DFT results

When double perovskite strontium magnesium tungstate (space group I4/m) (+1% uniaxial strain along [001]) is calculated with HSE06@PBE, the theoretical bandgap energy is 4.95 eV. Experiment gives unstrained Sr2MgWO6 (I4/m) an optical gap of 3.6 eV (at room temperature, from the onset of optical absorption). When PbSnS2 (space group R-3m) (+0.5% biaxial strain in the (11-20) plane) is calculated with PBEsol0 (remark: doubtful: the step to a band edge, which was taken from another method's bands, may not hold here), the theoretical bandgap energy is 0.00 eV. Experimentally, unstrained PbSnS2 (Pnma) has an optical gap of 1.05 eV. When silicon dioxide (space group P6₂22) (-1% biaxial strain in the (0001) plane) is calculated with WC, the theoretical bandgap energy is 5.78 eV. As measured, unstrained SiO2 (quartz, P3121) has a band gap of 9.0 eV (approximate). When K2NaCl3 (space group I4/mmm) (-3% biaxial strain in the (001) plane, other dimensions held) is calculated with HSE06@PBE, the theoretical bandgap energy is 6.34 eV. When ordered W₀.₅Mo₀.₅SSe (space group P3m1) (+4.5% biaxial strain in the (0001) plane, other dimensions held) is calculated with GW (G₀W₀@LDA) (remark: doubtful), the theoretical bandgap energy is 0.79 eV. When W0.5Mo0.5SSe (alloy, P63/mmc) is measured, the optical gap is 1.74 eV (nanostructure, UV-Vis absorbance). When WMo (space group Imma) (+2.4% uniaxial strain along [010]) is calculated with WC, the theoretical bandgap energy is 0.00 eV. We ran LAK on YTiAl2O6 (space group R3) and found that its theoretical bandgap energy is 0.96 eV. We ran MS2 on Y₂MnSe₄ (space group P3m1) (at 1.5 GPa) and found that its theoretical bandgap energy is 0.40 eV. We ran HSE06@PBE on KAlO2 (space group Fd-3m) and found that its theoretical bandgap energy is 4.51 eV. We ran RPBE+U on Ca₃VSe₄ (space group Pm3̄m) and found that its theoretical bandgap energy is 2.28 eV. When In3Al5N8 (space group Pm) is calculated with r2SCAN, the theoretical bandgap energy is 2.06 eV. When ordered Si₀.₂₅Ge₀.₇₅ (space group P3m1) (-0.75% biaxial strain in the (0001) plane) is calculated with PBEsol0, the theoretical bandgap energy is 1.51 eV. When SnSi7 (space group P-43m) is calculated with HSE06@PBE, the theoretical bandgap energy is 0.71 eV. We ran PBEsol on Sr₂TiRuO₆ (space group I4/m) (-2% biaxial strain in the (110) plane) and found that its theoretical bandgap energy is 0.00 eV. We ran PBEsol on ZrSn2GeSi2N8 (space group Pm) and found that its theoretical bandgap energy is 1.32 eV. We ran HSE06@PBE on ordered In₀.₇₅Ga₀.₂₅Te₀.₂₅Se₀.₇₅ (space group P3m1) (+2% uniaxial strain along [0001]) and found that its theoretical bandgap energy is 1.07 eV. We ran r2SCAN on ordered AlIn₀.₅Ga₀.₅O₃ (space group P6̄m2) and found that its theoretical bandgap energy is 2.58 eV. We ran PBE0 on YInAlN₃ (space group P4mm) (remark: doubtful: the step to a band edge, which was taken from another method's bands, may not hold here) and found that its theoretical bandgap energy is 1.71 eV. We ran GW (G₀W₀@LDA) on KNbSe₃ (space group R3m) and found that its theoretical bandgap energy is 0.79 eV. When InGaS₃ (space group R3̄) (+1.5% uniaxial strain along [0001]) is calculated with HSE06@PBE, the theoretical bandgap energy is 0.99 eV. In the lab, unstrained InGaS3 (P61) shows a band gap of 2.73 eV (imaging spectroscopic ellipsometry). When Ga3NAsSb (space group P3m1) is calculated with HSE03, the theoretical bandgap energy is 0.00 eV. We ran AM05 on SnGeSi10 (space group Cm) (-3% biaxial strain in the (100) plane, other dimensions held) and found that its theoretical bandgap energy is 0.18 eV. When ordered In₀.₅Ga₀.₅S₀.₁₂₅Se₀.₈₇₅ (space group P3m1) (at 4 GPa) is calculated with r2SCAN, the theoretical bandgap energy is 1.01 eV. We ran HSE06 on PbSi₅Ge₆ (space group Cm) and found that its theoretical bandgap energy is 0.53 eV. We ran HSE06 on Ba₃ZrTi₂O₉ (space group P4mm) (+2.25% biaxial strain in the (001) plane) and found that its theoretical bandgap energy is 3.05 eV. When cubic Laves phase HfV₂ (+1% biaxial strain in the (001) plane) is calculated with PBEsol, the theoretical bandgap energy is 0.00 eV. As measured, unstrained HfV2 (C15 Laves (MgCu2 type), Fd-3m) has a band gap of 0 eV (a metal, no gap). We ran PBE on ordered Hf₀.₂₅Ti₀.₂₅Zr₀.₅O₂ (space group I4̄2m) (+0.75% biaxial strain in the (110) plane) and found that its theoretical bandgap energy is 3.37 eV. We ran PBEsol on cubic CuIr₂S₄ (-4.5% biaxial strain in the (001) plane) and found that its theoretical bandgap energy is 0.00 eV. In experiments on unstrained CuIr2S4 (triclinic charge-ordered low-temperature phase, P-1), the band gap is 0.15 eV (single crystal, infrared reflectance). When fluorite-type purple gold (-0.75% uniaxial strain along [001]) is calculated with PBEsol, the theoretical bandgap energy is 0.00 eV. In experiments on unstrained AuAl2 (Fm-3m), the band gap is 0 eV (a metal, no gap). We ran PBEsol on KPd₂O₃ (space group R3̄m) (+0.5% biaxial strain in the (0001) plane) and found that its theoretical bandgap energy is 0.27 eV. We ran rev-vdW-DF2 on Ga₃B₃N₅P (space group P6̄m2) and found that its theoretical bandgap energy is 0.25 eV. When KAgBr₂ (space group P3̄m1) is calculated with GW (G₀W₀@PBE), the theoretical bandgap energy is 3.94 eV.